LaLuAl$_2$O$_6$ (P-3m1) was studied in PBE (remark: doubtful), where its lattice constant c equals 11.46 Å and its mean distance from the Lu site to its 6 nearest neighbours equals 2.273 Å. Ge$_2$STe (R3m) ((10-10)-plane biaxial strain: +1.5%) was studied in PBEsol, where its lattice constant c equals 20.00 Å, its density equals 5.539 g/cm³, its mean distance to the nearest neighbour equals 2.661 Å, its shortest distance from Ge to its first shell of neighbours equals 2.542 Å, its longest distance from Ge to its first shell of neighbours equals 2.927 Å and its strain normal to the (10-10) plane equals -0.987 %. Within PBEsol, GaBAs$_2$ (R3m) ((10-10)-plane biaxial strain: +1%) is found to have a lattice constant c of 18.66 Å, a density of 5.190 g/cm³, a mean distance to the nearest neighbour of 2.184 Å, a shortest distance from B to its first shell of neighbours of 2.076 Å, a longest distance from B to its first shell of neighbours of 2.240 Å and a strain normal to the (10-10) plane of -0.533 %. In experiments on unstrained BN (hexagonal (layered), P63/mmc), a = 2.504, c = 6.661 Å. Within rVV10, BN (boron nitride) (P6$_3$/mmc) ((0001)-plane biaxial strain: +3.6%) (remark: doubtful) is found to have a lattice constant c of 6.726 Å. Measurements on Li2SO4 (P21/c) find c = 8.239 Å (diffraction, on the paper's own axes). Within r²SCAN, beta-lithium sulfate (ε_[010] = -0.75%, uniaxial) (remark: doubtful) is found to have a lattice constant c of 8.236 Å. Sr$_2$PbTiO$_6$ (P4mm) was studied in PBEsol (remark: doubtful), where its lattice constant c equals 9.082 Å. In experiments on unstrained KLaTe2 (R-3m), a = 4.666, c = 24.411 Å (diffraction). Within PBE, KLaTe$_2$ (R-3m) (ε_[1-100] = +3%, uniaxial) is found to have a lattice constant c of 24.42 Å, a density of 4.473 g/cm³, a mean distance to the nearest neighbour of 3.340 Å, a shortest distance from K to its first shell of neighbours of 3.598 Å, a longest distance from K to its first shell of neighbours of 3.627 Å and a mean transverse strain of -0.828 %. Ag$_2$FBr (Amm2) was studied in PBEsol (remark: doubtful), where its lattice constant c equals 11.45 Å.